First-principles data

Crystal & Space group & System & lab value & Theory & Remark & Calculated band gap [eV] \\
\hline
ThCr2Si2-type BaRu$_2$As$_2$(1 0 1) slab & - & t$_{film}$ = 11.8 Å & bulk BaRu2As2 (I4/mmm): band gap 0 eV (metallic, no gap) & vdW-DF & - & 0.00 \\
monoclinic CuAsF$_5$ & C2/c & ultrathin sheet, 1-layer & - & HSE06+D3 & not the ground state & 3.75 \\
monoclinic Hf$_3$S$_4$SeTe & Cm & ultrathin sheet, 1-layer & - & HSE06+D3 & - & 0.78 \\
tetragonal Au$_4$Cu intermetallic & I4/mmm & (1 0 1)-oriented surface, t$_{film}$ = 11.3 Å & - & EV93 & - & 0.00 \\
tetragonal lanthanum uranium arsenide LaUAs$_2$(1 1 0) slab & P4/mmm & t$_{film}$ = 11.8 Å & - & PBEsol+D3(BJ) & - & 0.00 \\
hexagonal iridium zinc germanide IrZn$_2$Ge(0001) slab & P6$_3$/mmc & t$_{film}$ = 16.4 Å & - & v2-sregTM & - & 0.00 \\
orthorhombic Ti$_3$TaW$_4$ intermetallic & Cmm2 & (0 1 0)-oriented surface, t$_{film}$ = 9.0 Å & - & HSE06 & - & 0.00 \\
titanium zinc nitride Ti$_2$ZnN & - & (10-10)-cut slab, ~13 Å thick, outermost Ti replaced by Zr & - & HSE06 & - & 0.00 \\
tetragonal CaZn$_3$Al intermetallic & I4mm & (1 0 0)-oriented surface, t$_{film}$ = 6.2 Å & - & HSEsol & - & 0.00 \\
HgPF6Br & P1 & - & - & HSE12+SOC & - & 3.63 \\
CdPbSn2Be2Se6 & Pm & - & - & M11 & - & 4.49 \\
tetragonal In$_2$SbSe(1 1 0) slab & P4/mmm & t$_{film}$ = 11.9 Å & - & r2SCAN & - & 0.00 \\
orthorhombic lanthanum nickel germanide LaNiGe$_2$(0 0 1) slab & Pnma & t$_{film}$ = 15.7 Å & - & LDA & - & 0.00 \\
WMo4Si3 & I4/mcm & (101) surface, 10.9 Å film & - & r²SCAN+SOC & - & 0.00 \\
Ca2NCl & P63/mmc & (11-20) surface, 5.4 Å film & - & HSE06 & - & 1.57 \\
LaSc3H4I8 & Imm2 & - & - & B3LYP & - & 3.36 \\
hexagonal MgYbGa$_4$ intermetallic & P-6m2 & (11-20)-oriented surface, t$_{film}$ = 6.5 Å & - & HSE12s & - & 0.00 \\
Fr2ThI6 (10-10) & P-3m1, no. 164 & 21.8 Å film & - & TASK & - & 3.99 \\
CsRbTlBi intermetallic & - & (010)-cut slab, ≈9-Å-thick layer with the outermost Rb substituted by Na, indices in the ordered crystal's lattice basis & - & HSE06 & - & 0.32 \\
tetragonal La$_3$Si$_2$C$_2$ & I4/mmm & - & - & vdW-DF3-opt1 & - & 0.00 \\
orthorhombic Fe$_5$Ir$_7$ intermetallic & Cmmm & - & - & AM05 & not the ground state & 0.00 \\
rhombohedral indium bismuth telluride InBi$_2$Te$_4$ & R-3m & - & - & r²SCAN+D4 & - & 0.00 \\
tetragonal yttrium tantalum oxide YTaO$_4$(1 1 0) slab & I4$_1$md & t$_{film}$ = 12.2 Å & bulk YTaO4 (phase not stated): optical gap 5.0 eV (luminescence excitation spectrum) & HSE06 & - & 5.11 \\
Ca3Zn2Cd2 & Immm & - & - & LDA & - & 0.00 \\
rhombohedral ordered Hg$_{0.5}$Zn$_{0.5}$O(11-20) slab & R-3m & t$_{film}$ = 4.8 Å & - & r2SCAN & - & 1.66 \\
hexagonal lithium cobalt germanide LiCo$_6$Ge$_6$(10-11) slab & P6/mmm & t$_{film}$ = 7.5 Å & - & HSE06 & - & 0.00 \\
monoclinic calcium mercury bromide Ca$_2$HgBr$_6$ & C2/m & - & - & TASK & - & 2.91 \\
hexagonal tantalum iron boride TaFeB$_4$ & P6/mmm & - & - & r²SCAN+rVV10 & - & 0.00 \\
trigonal lithium rhodium selenide LiRhSe$_2$(10-10) slab & P-3m1 & t$_{film}$ = 6.5 Å & - & HSE06 & - & 0.72 \\
tetragonal Mg$_5$Pd$_4$Sn intermetallic & P4/mmm & (1 1 0)-oriented surface, t$_{film}$ = 8.8 Å & - & PBEsol & - & 0.00 \\
rhombohedral zirconium oxide Zr$_3$O$_2$ & R-3c & - & - & WC & - & 0.00 \\
orthorhombic Hg$_3$STe$_2$(0 1 0) slab & Imm2 & t$_{film}$ = 20.1 Å & - & PBEsol & - & 0.00 \\